DFT results

ω-Nb (P6/mmm, #191) was studied in GFN1-xTB (tight binding), where its V/N equals 20 Å^3/atom. Experiment gives Nb (Im-3m) a volume of 18.56 Å³/atom (diffraction).

Within AM05, Mn2CoSn (F-43m, #216) ((111) in-plane biaxial strain of +1%) (remark: doubtful: the run may have ended in a false, metastable or unconverged electronic or spin state) is found to have a total magnetic moment per atom of 2.0 Bohr magnetons per atom. Measurements on unstrained Mn2CoSn (F-43m) find a saturation moment per atom of 0.745 μB (polycrystal, 5 K, SQUID).

Within DFT-PBEsol, chalcopyrite ZnSiAs2 (I-42d) is found to have a V/N of 21 Å^3/atom.

Mg2CdSc6Zn3 (Cmmm, #65) was studied in r2SCAN+SOC (remark: doubtful: it includes the strain energy of another functional's geometry), where its formation energy equals -0.3 eV/atom.

Within r2SCAN+D3(BJ), SiN2 (Pa-3) (+1% uniaxial strain along [110]) is found to have a V/N of 7 Å^3/atom.

Cs2SnCl2I2 (I4/mmm, #139) was studied in HISS+SOC, where its electron effective mass equals 0.28 m_e.

Within DFT-PBEsol, HfPb2 (P21/m) is found to have a mean density of states in a window of roughly ±0.4 eV centred on EF of 0.473 states/eV per atom and a max. Γ phonon freq. (computed cell) of 138.1 1/cm.

Within DFT-r2SCAN, YPd2Al (P6_3/mmc, #194) is found to have a wavenumber of the lowest-lying optical phonon at the Brillouin zone centre (negative if imaginary) of 74.77 1/cm.

Ba2ScO3 (Immm, #71) (uniaxial [001] strain of +1.5%) was studied in HISS, where its wavenumber of the lowest-lying optical phonon at the Brillouin zone centre (negative if imaginary) equals 84.34 1/cm.

In2B3P5 (Imm2, #44) was studied in SCAN (remark: doubtful: it includes the strain energy of another functional's geometry), where its formation energy equals -0.1 eV/atom.

Within mBEEF, AuAg (Pmmn, #59) is found to have a V/N of 17 Å^3/atom.

Within DFT-r2SCAN, Cd2SiTe4 (I-42m, #121) (in the Mg2SiTe4 lattice) is found to have a static k value of 10.

Within DFT-r2SCAN, AgCuCdSiS4 (I-4, #82) is found to have a V/N of 21 Å^3/atom.

Rb2Mg2AsSb (P4mm, #99) was studied in DFT-PBEsol, where its bulk elastic modulus equals 24 GPa.

ordered Mg0.5Zn0.5Se (Pmn2_1, #31) was studied in DFT-r2SCAN, where its ρ equals 4.064 g/cm^3, its mean nearest-neighbour (NN) spacing equals 2.485 angstrom, its unit-cell parameter a equals 4.136 angstrom, its b equals 7.196 angstrom, its unit-cell edge length c equals 6.798 angstrom and its average bond length from Mg to its 4 closest atoms equals 2.558 angstrom.

Al2SeSH2 (P1, #1) was studied in optB88-vdW (remark: doubtful), where its electron effective mass equals 0.74 m_e.

Within DD-PBE0, Sc2Bi3Sb3S12 (R3, #146) is found to have a calculated band-gap energy of 2.4 eV.

ordered Zn0.25Cd0.75Se (P-43m, #215) was studied in PET-OMAD-S+D3(BJ) (machine-learned potential), where its lattice thermal conductivity (κxx + κyy + κzz)/3 at room temperature equals 4.923 W/(m·K) and its mean κ_lat of the monoisotopic crystal at room temperature equals 5.035 W/(m·K).

FeCu2Sn4 (I4/mmm, #139) was studied in DFT-PBEsol, where its V/N equals 18 Å^3/atom.

Within DFT (LDA), LaAgOSe (P4/nmm, #129) is found to have a formation energy of -2.1 eV/atom.

CoIr3Sb4Se4 (R3, #146) was studied in SevenNet-0 (machine-learned potential), where its V/N equals 20 Å^3/atom.

Within DFT-r2SCAN, HfSnO4 (C2/c, #15) is found to have a static k value of 21.

Within DFT-HSE06, Mn2CoAl (F-43m) (+1% uniaxial strain along [001], other dimensions held) is found to have a calculated band-gap energy of 0.0 eV.

Within DFT-PBEsol, PdIn (R-3m, #166) is found to have a bulk elastic modulus of 137 GPa.